First-principles data

Formula; Space group; Case; Theory; Remark; Result
orthorhombic LiNaS; Pnma; -; r2SCAN; -; bulk modulus 40 GPa
tetragonal Ag8Al; I4/mmm; -; r2SCAN; -; volume 17 Å³ per atom
orthorhombic AsIrS; Pca21; -; HSE06; -; theoretical band gap 2.2 eV
hexagonal Hf5NSi3 (10-11); P63/mcm; -; PBEsol; -; surface energy 2.3 J/m²
orthorhombic Ga2Zr (100); Cmmm; slab: large; r2SCAN; -; "adsorption energy of H by r2SCAN -0.14 eV; adsorption energy of N by r2SCAN -0.70 eV; adsorption energy of H less that of N by r2SCAN 0.56 eV"
PbIn32Sn8S31; P1; -; HSEsol; -; theoretical band gap 1.1 eV
monoclinic Al3Fe2 (21-1); C2/m; -; r2SCAN; -; surface energy 1.6 J/m²
tetragonal Bi7Te9Y8; P-4m2; pH: 7; a Pourbaix diagram (r2SCAN+rVV10, with tabulated energies of ions and oxides); -; "driving force to decompose in water at pH 7 and 0 V 0.90 eV per atom; share of its atoms other than O and H that dissolve or leave as gas at pH 7 and 0 V 33 %; volume of the solids with oxygen that it turns into at pH 7 and 0 V, over its own 0.0"
rhombohedral Hf2Li2MgN4 (0001); R-3m; -; r2SCAN; -; surface energy 0.5 J/m²
monoclinic BeK2S4Si; C2/c; -; r2SCAN; -; bulk modulus 35 GPa
NiGaF7; P21/c; -; r2SCAN+rVV10; -; volume 11 Å³ per atom
cubic Ni7Si; Fm-3m; -; PBEsol; -; "lowest plasma frequency of any direction 3.69 eV; highest plasma frequency of any direction 3.69 eV; plasma frequency along a 3.69 eV; plasma frequency along b 3.69 eV; plasma frequency along c 3.69 eV; root-mean-square Fermi velocity 1.97 10⁵ m/s"
monoclinic AgNb3O28Y12 (10-1); P2; -; r2SCAN; may be polar; surface energy 1.0 J/m²
IrSbTe; P213; -; r2SCAN+rVV10; -; volume 22 Å³ per atom
monoclinic Al9Gd4Lu2NO23Si; C2; -; HSE06; -; "theoretical least direct gap 4.44 eV; theoretical band gap with spin-orbit coupling 4.43 eV"
trigonal AlBiO6W; P31c; -; DD-r2SCANH with spin-orbit coupling; -; theoretical band gap 3.6 eV
cubic FeIr2Ti; Fm-3m; neutral V_Fe, μ_Fe at the Fe-rich limit; r2SCAN; -; formation energy 0.4 eV
trigonal Nb2Re3Ta; P-3m1; -; r2SCAN; -; volume 16 Å³ per atom
orthorhombic Be4Hf3Ni4; Immm; -; a learned potential, on a structure that the potential relaxed and DFT didn't; -; "volume by a learned potential, on a structure that it relaxed and DFT didn't 12.67 Å³ per atom; formation energy by a learned potential, on a structure that it relaxed and DFT didn't -0.326 eV per atom; energy above rivals by a learned potential, on a structure that it relaxed and DFT didn't 113 meV per atom"
orthorhombic MnO12Sn5 (110); Pmmm; -; r2SCAN+rVV10; may be polar; surface energy 1.7 J/m²
Sc2Ga4O9; P63/mcm; (11-22) surface, another cut; r2SCAN; -; surface energy 1.5 J/m²
KGdRu3Si2As; P4/nmm; -; r2SCAN; -; volume 22 Å³ per atom
rhombohedral Ir3Os2Pd2; R-3m; -; r2SCAN; -; "density 19.37 g/cm³; energy above competing phases 95 meV/atom; cohesive energy 6.46 eV/atom; states at Fermi level 1.03 per eV per atom"
orthorhombic BaNb2O4; P212121; -; r2SCAN; -; formation energy -2.8 eV per atom